[r2SCAN] LaY5Bi6 in C2/m: volume per atom = 32.5 Å^3/atom
[PET-OMat-S (machine-learned potential)] BaBiO3 in Pm-3m, at 4 GPa: volume per atom = 16.8 Å^3/atom; vs experiment: BaBiO3 (C2/m) at ambient pressure: volume = 16.51 Å³/atom (diffraction)
[r2SCAN+rVV10] Mg3NiO4 in Cmmm: volume per atom = 9.1 Å^3/atom
[optPBE-vdW] PtCd8 in I4/mmm: volume per atom = 21.3 Å^3/atom
[r2SCAN+D3(BJ)] V2Se3 in C2/m, uniaxial strain ∥ [010]: +0.8%: volume per atom = 19.5 Å^3/atom
[SevenNet-l3i5 (machine-learned potential)] Ru4PtRh3Co6 in Pm: volume per atom = 13.0 Å^3/atom
[r2SCAN] Au3Cd in I4/mmm: volume per atom = 18.1 Å^3/atom; vs experiment: Au3Cd (P4/mmm): volume = 17.46 Å³/atom (diffraction)
[PET-OMat-S (machine-learned potential)] B5P2Bi2Sb in R3m, biaxially strained by -2.4% in the (11-20) plane: volume per atom = 16.0 Å^3/atom